* Ba₂YInTe₅ (Cmc2₁): PBE0 atomic volume 37 A^3/atom [experiment: volume 35.49 Å³/atom (153 K, diffraction)]